According to optB88-vdW, the collapsed tetragonal Fe2CaAs2(100) surface (3.9 Å film) (remark: doubtful) has a calculated energy band gap of 0.00 eV. In experiments on bulk CoPtO2 (delafossite 3R, R-3m), the band gap is 0 eV (metallic, no gap). According to PW91, the delafossite CoPtO2(11-20) surface (4.2 Å film) has a calculated energy band gap of 0.00 eV. At the r2SCAN level, the HfSnGe2(11-20) surface [R3m] (4.3 Å film) (remark: doubtful: the cells may differ in a second way, such as a distortion that only some of them made, so their differences needn't come from the stated change) shows a calculated energy band gap of 0.00 eV. At the HSE06@PBE level, BiSbSeTe2 [R3m] (remark: doubtful: the gap is so narrow that the bands may be crossed or inverted) shows a calculated energy band gap of 0.03 eV. According to HSE06, YAl3N4 [Cm] has a calculated energy band gap of 3.62 eV. At the r2SCAN level, the Mg4SiGe(101) surface [P4/mmm] (14.5 Å film) shows a calculated energy band gap of 0.62 eV. When bulk Sc2O3 (cubic, Ia-3) is measured, the band gap is 6.0 eV. According to PBEsol, the Sc2O3(10-11) surface [R-3c] (4.4 Å film) has a calculated energy band gap of 3.01 eV. At the LDA level, Zn9Sn2MgO12 [P31m] shows a calculated energy band gap of 0.00 eV. Experiment gives bulk Pt0.5Ni0.5 (alloy, disordered fcc, Fm-3m) a band gap of 0 eV (a metal, no gap). According to WC, the CuAu-type PtNi(110) surface (7.6 Å film) has a calculated energy band gap of 0.00 eV. According to HSE06+D3(BJ), SnRb2O2 [P212121] has a calculated energy band gap of 3.02 eV. According to PBE, the (11-20) surface of TiS [P-6m2] (4.9 Å film) has a calculated energy band gap of 0.00 eV. At the HSE06@PBE level, GaAlSb2 [P-4m2] shows a calculated energy band gap of 0.93 eV. According to PBE, the Au2K2GeSe4(010) surface [Fddd] (14.0 Å film) has a calculated energy band gap of 1.43 eV. When GeTe (R3m) is measured, the optical gap is 0.8 eV (crystalline, approximate absorption edge, probably Burstein-shifted above the true gap). According to HSE06@PBE, α-GeTe [R3m] has a calculated energy band gap of 0.74 eV. Experiment gives GaAlO3 (alloy, R-3c) a band gap of 6.45 eV (film, XPS energy-loss onset). At the HSE06@PBE level, beta-GaAlO3 [C2/m] shows a calculated energy band gap of 4.87 eV. According to PBE+D3(BJ), the CuAu-type InMg(101) surface (13.1 Å film) has a calculated energy band gap of 0.00 eV. According to HSE06@PBE, ZnMg3Se4 [Cmmm] has a calculated energy band gap of 1.20 eV. At the HSE03 level, an isolated sheet of Tl2O [R-3m] (1 layer) shows a calculated energy band gap of 1.27 eV. At the PBE0@PBE level, the Al2GeSiO7(010) surface [Cm] (11.8 Å film) shows a calculated energy band gap of 5.59 eV. According to LDA, the B2 ZnTi(110) surface [Pm-3m] (13.1 Å film) has a calculated energy band gap of 0.00 eV. As measured, SnSe2 (P-3m1) has a band gap of 1.0 eV (n-type). According to r²SCAN+rVV10, an isolated sheet of 1T-SnSe2 (1 layer) has a calculated energy band gap of 1.10 eV. According to r²SCAN+rVV10, Pb3SnTeSe3 [Pm] has a calculated energy band gap of 0.35 eV. At the revPBE+D3(BJ) level, an isolated sheet of In2SeS [P-3m1] (1 layer) shows a calculated energy band gap of 1.84 eV. At the PBEsol level, Al2In3BN6 [P31m] shows a calculated energy band gap of 0.73 eV. According to HSE06, Na2KCl3 [Immm] has a calculated energy band gap of 6.41 eV. According to GW (G₀W₀@PBE), Tl3AsSe2S [Cm] has a calculated energy band gap of 0.77 eV. Measurements on bulk Ge0.8Si0.2 (diamond, random alloy, Fd-3m) find a band gap of 0.85 eV (300 K). At the HSE06@PBE level, the Ge4Si(100) surface [C2/m] (11.4 Å film, hydrogen-capped) shows a calculated energy band gap of 1.63 eV. According to r²SCAN+rVV10, the Ge3Si(10-10) surface [P63mc] (7.0 Å film, hydrogen-capped) has a calculated energy band gap of 1.24 eV. At the LDA level, the NbTaN2(100) surface [Imm2] (8.8 Å film) shows a calculated energy band gap of 0.00 eV. At the LAK level, the Mg2AsI(11-20) surface [R3m] (4.4 Å film) shows a calculated energy band gap of 2.31 eV. At the PBE level, Ni3PdSi4 [Pm] shows a calculated energy band gap of 0.00 eV. According to HSE06@PBE, an isolated sheet of MoSeTe [P-3m1] (4 layers) has a calculated energy band gap of 0.85 eV.